Calculations on S3Sr2Zn [Pnma] with DFT (r2SCAN) yield a V/N of 23.6 Å³/atom.

Calculations on BiO6Pr3 [R-3] with hybrid DFT (HSE06) yield a V/N of 17.6 Å³/atom.

Calculations on GaInTe3 [Cc] with HSE06+D3 yield a V/N of 31.8 Å³/atom.

Calculations on Ti2NbSi2 [P4/mbm] with DFT (PBEsol) yield a V/N of 15.0 Å³/atom.

Calculations on BaUO3 [Pnma] with r2SCAN+rVV10 yield a V/N of 17.1 Å³/atom.

Calculations on Zr3Pd12Cd [P4/mmm] with DFT (r2SCAN) yield a V/N of 16.0 Å³/atom.

With DFT (r2SCAN), we obtain for CrF48Ir7Mg8 [R-3] a V/N of 12.4 Å³/atom.

With r2SCAN+rVV10, we obtain for AsInTe2 [R3m] a V/N of 28.9 Å³/atom.

With DFT (r2SCAN), we obtain for N3Sc2Ti [I4/mmm] a V/N of 10.7 Å³/atom.

Calculations on TiB [Pnma] with r2SCAN+rVV10 yield a V/N of 10.6 Å³/atom. In the lab, it shows a volume of 10.67 Å³/atom (diffraction).

Calculations on Ge4Hf4ScTa [P4/m] with DFT (r2SCAN) yield a V/N of 18.4 Å³/atom.

Calculations on Al2Ca3P4 [C2/c] with DFT (r2SCAN) yield a V/N of 22.2 Å³/atom.

Calculations on F48MgSn8Sr7 [Fm-3m] with r2SCAN0 yield a V/N of 19.9 Å³/atom.

Calculations on BaHg9Mg2 [I41/amd] with DFT (r2SCAN) yield a V/N of 24.6 Å³/atom.

With DFT (r2SCAN), we obtain for PrRh2Si2 [I4/mmm] a V/N of 17.2 Å³/atom.

Calculations on Zn2Ge2AsP3 [C2] with r2SCANh yield a V/N of 20.4 Å³/atom.